First-principles data

## AgAlO2 (No. 33)
GGA-PBEsol results
remark: without LO-TO splitting
highest phonon wavenumber at q = 0 (without LO–TO splitting): 844 cm-1
experiment: AgAlO2 (3-layer polytype, R-3m): highest zone-centre phonon 711 cm⁻¹ (powder, Raman)

## Ni2Ge (P63/mmc), +1% biaxial strain in the (11-20) plane, other dimensions held
r²SCAN results
remark: without LO-TO splitting
highest phonon wavenumber at q = 0 (without LO–TO splitting): 289 cm-1

## Mg3Zn2S3Se2 (R3m)
GGA-PBEsol results
remark: without LO-TO splitting
highest phonon wavenumber at q = 0 (without LO–TO splitting): 381 cm-1

## Ni2AgCuIn2 (No. 156), (11-20) biaxial strain, ε = -3%
GGA-PBEsol results
remark: without LO-TO splitting
highest phonon wavenumber at q = 0 (without LO–TO splitting): 242 cm-1

## GaAs (No. 136), (001) biaxial strain, ε = +3.6%
HSE results
remark: without LO-TO splitting
highest phonon wavenumber at q = 0 (without LO–TO splitting): 269 cm-1
experiment: unstrained GaAs (F-43m): highest zone-centre phonon 268.2 cm⁻¹ (far-infrared ellipsometry)

## HfAl2 (No. 191)
GGA-PBEsol results
remark: without LO-TO splitting
highest phonon wavenumber at q = 0 (without LO–TO splitting): 408 cm-1

## SrTiIrGa (No. 216)
GGA-PBEsol results
remark: without LO-TO splitting
highest phonon wavenumber at q = 0 (without LO–TO splitting): 215 cm-1

## Na3In3SeS5 (No. 157), pressure: 1 GPa
GGA-PBEsol results
remark: without LO-TO splitting
highest phonon wavenumber at q = 0 (without LO–TO splitting): 280 cm-1

## chalcopyrite ZnGeAs2, (110) biaxial strain, ε = +1.2%
PET-OMat-S (machine-learned potential) results
remark: without LO-TO splitting
highest phonon wavenumber at q = 0 (without LO–TO splitting): 254 cm-1
experiment: unstrained ZnGeAs2 (I-42d): highest zone-centre phonon 276 cm⁻¹ (room-temperature micro-Raman)

## CaMgGa2Al (No. 119)
GGA-PBEsol results
remark: without LO-TO splitting
highest phonon wavenumber at q = 0 (without LO–TO splitting): 290 cm-1

## RuNi2Ga3 (P4/mmm)
MACE-MPA-0 (machine-learned potential) results
remark: without LO-TO splitting
highest phonon wavenumber at q = 0 (without LO–TO splitting): 205 cm-1

## Pb2Sn2Se2STe (Cm), +2% biaxial strain in the (001) plane
GGA-PBEsol results
remark: doubtful: differences from other cells or methods may come from unequal k-meshes, smearings or other settings; without LO-TO splitting
highest phonon wavenumber at q = 0 (without LO–TO splitting): 166 cm-1

## VRuAgZn (No. 216)
GGA-PBEsol results
remark: without LO-TO splitting
highest phonon wavenumber at q = 0 (without LO–TO splitting): 213 cm-1

## SrNiCuSi (No. 187)
GGA-PBEsol results
remark: without LO-TO splitting
highest phonon wavenumber at q = 0 (without LO–TO splitting): 356 cm-1

## BaCaGe4S10 (No. 1)
GGA-PBEsol results
remark: without LO-TO splitting
highest phonon wavenumber at q = 0 (without LO–TO splitting): 406 cm-1

## BaBi2O6 (No. 162)
GGA-PBEsol results
remark: without LO-TO splitting
highest phonon wavenumber at q = 0 (without LO–TO splitting): 554 cm-1

## Cs2HgBr3Cl (No. 8)
MACE-MPA-0 (machine-learned potential) results
remark: without LO-TO splitting
highest phonon wavenumber at q = 0 (without LO–TO splitting): 261 cm-1

## 33R-SiC (No. 160), (0001) in-plane biaxial strain of +3%, no out-of-plane cell relaxation
r²SCAN results
remark: without LO-TO splitting
highest phonon wavenumber at q = 0 (without LO–TO splitting): 932 cm-1
experiment: unstrained SiC (3-layer polytype, F-43m): highest zone-centre phonon 795 cm⁻¹ (Raman)

## NbP2 (No. 12)
PET-OMat-S (machine-learned potential) results
remark: without LO-TO splitting
highest phonon wavenumber at q = 0 (without LO–TO splitting): 393 cm-1

## Cd4S3Se (I4/mmm), +2% uniaxial strain along [100], other dimensions held
GGA-PBEsol results
remark: without LO-TO splitting
highest phonon wavenumber at q = 0 (without LO–TO splitting): 244 cm-1

## Cu2InAlSe3S (No. 1)
HSE results
remark: without LO-TO splitting
highest phonon wavenumber at q = 0 (without LO–TO splitting): 407 cm-1

## SnSi2Ge2 (No. 8)
r²SCAN results
remark: without LO-TO splitting
highest phonon wavenumber at q = 0 (without LO–TO splitting): 401 cm-1

## MoWAu8 (No. 65)
EAM (force field) results
remark: without LO-TO splitting
highest phonon wavenumber at q = 0 (without LO–TO splitting): 159 cm-1

## Zn3HgS3Te (No. 25)
r²SCAN results
remark: without LO-TO splitting
highest phonon wavenumber at q = 0 (without LO–TO splitting): 302 cm-1

## Y4SbP2Se (P2/m)
GGA-PBEsol results
remark: without LO-TO splitting
highest phonon wavenumber at q = 0 (without LO–TO splitting): 298 cm-1

## PbCd2ZnSe4 (No. 6), (001) biaxial strain, ε = +1.2%
HSE results
remark: without LO-TO splitting
highest phonon wavenumber at q = 0 (without LO–TO splitting): 208 cm-1

## InAlS2 (No. 15)
r²SCAN results
remark: without LO-TO splitting
highest phonon wavenumber at q = 0 (without LO–TO splitting): 507 cm-1

## Mg3Zn2 (No. 164)
GGA-PBEsol results
remark: without LO-TO splitting
highest phonon wavenumber at q = 0 (without LO–TO splitting): 286 cm-1

## MgZnTe2 (No. 115), (001) biaxial strain, ε = -2.25%
r²SCAN+D4 results
remark: without LO-TO splitting
highest phonon wavenumber at q = 0 (without LO–TO splitting): 317 cm-1

## TiIrCoAl (F-43m), at 12 GPa
GGA-PBEsol results
remark: without LO-TO splitting
highest phonon wavenumber at q = 0 (without LO–TO splitting): 359 cm-1

## TaNb2Cr2Mo (No. 65), (010) biaxial strain, ε = -2.4%
r²SCAN results
remark: without LO-TO splitting
highest phonon wavenumber at q = 0 (without LO–TO splitting): 285 cm-1

## Be2Si2Bi3Sb (C2)
GGA-PBEsol results
remark: without LO-TO splitting
highest phonon wavenumber at q = 0 (without LO–TO splitting): 488 cm-1